DFT results

Q: What does LDA give for Cu3O4Zn (Pmm2) (remark: doubtful: it includes the strain energy of another functional's geometry)?
A: The energy of formation is -0.94 eV per atom.

Task: estimate the PET-MAD-S 1.6 (machine-learned potential) result for Ge2Ta2VZr (I4mm).
Answer: volume 17.4 Å³ per atom

Task: estimate the vdW-DF2 result for NbO5V (P4/nmm).
Answer: volume 14.5 Å³ per atom

Q: What does HSE06 give for Sr4Ti3O10 (I4/mmm) (+0.8% biaxial strain in the (110) plane)?
A: The calculated smallest direct gap is 3.631 eV.

Q: What does r2SCAN give for CoNbSi (P4/nmm)?
A: The resistivity times mean free path, ρλ (along c) is 26.78 10⁻¹⁶ Ω m².

Q: What does PBEsol give for theta-manganese mononitride (I4/mmm) (uniaxial strain ∥ [110]: -1.5%)?
A: The net moment is 0.00 μB per atom.

Q: What does PBEsol give for AsLuO8PY (I-4m2)?
A: The bulk modulus is 146 GPa.

Q: What does MACE-MPA-0 (machine-learned potential) give for AlNiSc2 (P4/mmm)?
A: The volume is 17.7 Å³ per atom.

Task: estimate the r2SCAN result for gallium vanadate (GaVO4) (I41/a).
Answer: lowest optical phonon at the zone centre (negative if imaginary) 67.33 cm⁻¹, mean electronic relative permittivity 4.031, long-wavelength refractive index (mean over directions) 2.008 and birefringence (extraordinary less ordinary index) -0.345

Task: estimate the r2SCAN result for Al2N4SiZn (Pm).
Answer: calculated smallest direct gap 2.988 eV

Measurements on Si3N4 (P63/m) find a highest zone-centre phonon of 1047 cm⁻¹ (Raman).
Q: What does PET-OMat-S (machine-learned potential) give for beta-silicon nitride (remark: without LO-TO splitting)?
A: The top optical phonon is 1029 cm⁻¹.

Task: estimate the SevenNet-0 (machine-learned potential) result for ordered Hf0.5Zr1.5Pd3Ag (I4mm).
Answer: energy of formation -0.60 eV per atom

Task: estimate the GW (G0W0 from r²SCAN) result for Li2Tl2STe3 (C2) (-0.5% biaxial strain in the (001) plane).
Answer: calculated smallest direct gap 1.540 eV

Q: What does rVV10 give for SeTe5Zr3 (P3m1) (-0.8% isotropic strain within the (0001) plane)?
A: The density of states within about 0.2 eV of the Fermi level is 0.305 states/eV per atom, the energy relative to the unstrained cell is 1.158 meV/atom and the mean in-plane stress, positive in tension is -0.616 GPa.

Q: What does PET-OMat-S (machine-learned potential) give for Sc3AuGa2 (P4/mmm)?
A: The energy of formation is -0.66 eV per atom.

Task: estimate the HSE06 result for GaLa2MgN (P4/mmm).
Answer: calculated band gap 0.00 eV